DFT results

Calculations on K₂Mn₂O₃ in No. 134 with PBE yield a magnetic moment of 0.00 Bohr magnetons per atom.
With PBE, we obtain for SrHgO2 in R-3m a magnetic moment of 0.00 Bohr magnetons per atom.
With r2SCAN+U, we obtain for SrFeO₃ in No. 166 a magnetic moment of 0.00 Bohr magnetons per atom. In the lab, SrFeO3 (Pm-3m) shows a saturation moment per atom of 0.7 μB (in a saturating field, 4 K, pulsed-field magnetization along [111]).
With PBE, we obtain for CaLu₂Te₄ in No. 166 a magnetic moment of 0.00 Bohr magnetons per atom.